Computed values

We ran HSE on a 2D sheet of ScGe2SbS5 (remark: doubtful) and found that its EA is 5.65 eV. When Sr2HfTiO6 in I4/m is calculated with MACE-MPA-0 (machine-learned potential) (remark: without LO-TO splitting), the highest optical phonon frequency at Γ is 795 cm-1. In the lab, unstrained SiC (10H, P3m1) shows a = 3.08, c = 25.18 Å. In the lab, unstrained SiC (α (6H), P63mc) shows a density of 3.2 g/cm³. We ran GGA-PBEsol on 10H-SiC in P3m1, no. 156 (+1% uniaxial strain along [0001]) and found that its a-axis lattice constant is 3.075 Å, its lattice parameter c is 25.43 Å, its mass density is 3.197 g/cc, its average nearest-neighbor distance is 1.887 Å, its smallest first-neighbour distance of silicon is 1.886 Å and its longest Si bond length in the first coordination shell is 1.907 Å. When delafossite AgInO2 in R-3m, no. 166 (-2.4% biaxial strain in the (10-10) plane) is calculated with PET-OMAD-S (machine-learned potential), the strain-induced change in total energy is 13.74 meV/atom and the ⟨σ_∥⟩ (tension positive) is -6.446 GPa. When Hf2VN3 in C2/m is calculated with GGA-PBEsol, the mass density is 11.96 g/cc and the average nearest-neighbor distance is 2.165 Å. As measured, unstrained Li3LaBi2 (P-3m1) has a volume of 24.06 Å³/atom (200 K, diffraction). When Li3LaBi2 in P-3m1, no. 164 (+2% biaxial strain in the (0001) plane) is calculated with GGA-PBEsol, the mean atomic volume is 24.3 Å³ per atom. When TaMoCo6 in P4/mmm, no. 123 (at 5 GPa) is calculated with GGA-PBEsol, the ΔV/V_0 is -1.685 %. When TiNb2N3 in Immm, no. 71 (-2% uniaxial strain along [001]) is calculated with GGA-PBE, the longest Nb bond length in the first coordination shell is 2.208 Å and the ⟨ε_⊥⟩ is 0.662 %. As measured, NaPb3 (Pm-3m) has a band gap of 0 eV (cubic, a metal, no gap). When Cu3Au-type NaPb3 is calculated with rSCAN, the computed energy band gap is 0.00 eV. We ran MACE-MPA-0 (machine-learned potential) on HfCO4 in Pmmm (at 5 GPa) and found that its mean atomic volume is 10.1 Å³ per atom. We ran GGA-PBE on a 2D sheet of GeBiSbS4 (remark: doubtful) and found that its EA is 5.81 eV. Experimentally, La2O3 (P-3m1) has a band gap of 6.0 eV (approximate). When hexagonal La2O3 in P-3m1 is calculated with WC, the computed energy band gap is 3.80 eV. When Fe4Mn in I4/mmm, no. 139 is calculated with PET-OMat-S (machine-learned potential), the Hill-averaged shear modulus G_H is 81.58 GPa, the VRH Young's modulus is 210.2 GPa, the C11 is 232.0 GPa, the C12 is 131.7 GPa, the C13 is 131.1 GPa and the C33 is 235.1 GPa. When SnSi3O8 in C2/m (-1% biaxial strain in the (010) plane) is calculated with HSE06@PBE, the computed lowest direct bandgap is 5.489 eV. When ordered Si0.5Ge0.5 in P-6m2, no. 187 (-1.6% uniaxial strain along [11-20]) is calculated with GGA-PBE, the lattice parameter c is 13.06 Å, the mass density is 3.841 g/cc, the average nearest-neighbor distance is 2.410 Å, the smallest first-neighbour distance of silicon is 2.387 Å, the longest Si bond length in the first coordination shell is 2.433 Å and the ⟨ε_⊥⟩ is 0.305 %. When NiPd in R-3m, no. 166 is calculated with GGA-PBEsol, the mean density of states in a window of roughly ±0.2 eV centred on E_F is 1.679 states/eV per atom, the Fermi velocity averaged over the Fermi surface is 2.806 10⁵ m/s, the spin polarization near the Fermi level is -78.81 % and the largest atomic spin magnetic moment is 0.858 μ_B.